formula	space group	case	theory	remark	result	measured
Cu2GeTe3	#8	Imm2-ordered	MS1	-	calculated bandgap energy 0.0 eV	-
Cr5Co	#65	-	DFT-PBEsol	not the ground state	cell volume per atom 11 Å³ per atom	-
Al3TeSe2	#12	-	r²SCAN+D3(BJ)	-	E_form -0.7 eV/atom	-
C3F3BrN2S3	#11	-	SevenNet-l3i5+D3(BJ) (machine-learned potential)	doubtful: it relaxed to a cell whose proportions differ from the given one's by over 8%	E_form -0.4 eV/atom	-
LaFe4Al8	#139	external pressure of 5 GPa	DFT-r2SCAN	-	unit-cell parameter a 8.759 angstrom; unit cell dimension c 4.944 angstrom; ρ_calc 5.062 g/cm3; mean distance to the closest neighbouring atom 2.585 angstrom; average La-site bond length (20 nearest neighbors) 3.210 angstrom	LaFe4Al8 (ThMn12 type, I4/mmm) at ambient pressure: a = 8.82 Å (X-ray diffraction)
ScIrCoGe	#216	external pressure of 20 GPa	DFT-HSE06	-	DOS within ~0.2 eV of EF 0.214 states/eV per atom; spin polarization around the Fermi energy 84.56 %; largest single-site spin moment (m_max) 1.451 μB	-
MnNi7	#225	-	HSEsol	-	calculated bandgap energy 0.0 eV	-
LuBiC3N6	#146	under biaxial strain of -1% in the (0001) plane	DFT-r2SCAN	-	conduction-band effective mass 1.11 mₑ	-
Zn3Ge	#59	using the Cu3Ge cell parameters	WC	-	calculated bandgap energy 0.0 eV	-
CdPb2Br6	#166	-	r²SCAN0	-	calculated smallest valence-to-conduction band gap at the same k-point 4.291 eV	-
Hf3O5	#15	-	MACE-MPA-0 (machine-learned potential)	-	lowest optical-branch frequency at the BZ center (negative for an imaginary mode) -132.0 cm^-1	-
MnPt5Ga4	P4/mmm	-	PBEsol+DMFT	-	maximum long-time d-shell magnetic moment in the paramagnetic phase 3.792 μB; highest instantaneous on-site magnetic moment of the d electrons 3.903 μB	-
HfTiTa2Si4	#47	using the HfTiV2Si4 cell parameters	DFT-r2SCAN	-	mean distance to the closest neighbouring atom 2.562 angstrom; average Ta-site bond length (12 nearest neighbors) 2.741 angstrom	-
fcc Rh	-	uniaxial [111] strain of +2.4%	TM	-	cell volume per atom 14 Å³ per atom	unstrained Rh (Fm-3m): volume 13.75 Å³/atom (diffraction)
Hf4GaGeSi2	P-6m2	-	WC	-	DOS within ~0.2 eV of EF 0.443 states/eV per atom	-
C2H5N3O3	#9	external pressure of 2 GPa	r²SCAN+D3(BJ)	-	calculated smallest valence-to-conduction band gap at the same k-point 3.583 eV	-
Ba3Fe2PbO9	#164	-	DFT (LDA)	not the ground state	DOS within ~0.4 eV of EF 0.281 states/eV per atom; spin polarization around the Fermi energy -26.94 %; largest single-site spin moment (m_max) 2.841 μB	-
beta-SnSe	-	-	rVV10	-	directional harmonic mean hole mass ⟨1/mh*⟩⁻¹ 0.090 mₑ	SnSe (orthorhombic, distorted NaCl, Pnma): hole mass 0.15 m_e
Fe4TiSi3	P4/mmm	+2% biaxial strain in the (001) plane	DFT-HSE06	-	calculated bandgap energy 1.0 eV	-
Pd8AuGe2	#12	-	vdW-DF	-	calculated bandgap energy 0.0 eV	-
LiAlSiGeO6	#3	under biaxial strain of +1% in the (010) plane	DFT-HSE06	-	calculated smallest valence-to-conduction band gap at the same k-point 6.439 eV; directional harmonic mean hole mass ⟨1/mh*⟩⁻¹ 2.422 mₑ; energy difference ΔE with respect to the unstrained lattice 0.966 meV/atom; ⟨σ∥⟩ (tension positive) 1.222 GPa	-
MnCo2Pt4Ni	P2/m	-	DFT-PBEsol	-	E_form -0.1 eV/atom	-
ZnGeP2	#25	-	DFT-HSE06	-	median photon energy of the optical transitions 5.260 eV; relative energy E_rel (reference: I-42d ordering) 32.62 meV/atom	-
VSn2PtS8	#10	uniaxial [100] strain of -3.6%	vdW-DF-cx	-	calculated bandgap energy 0.0 eV	-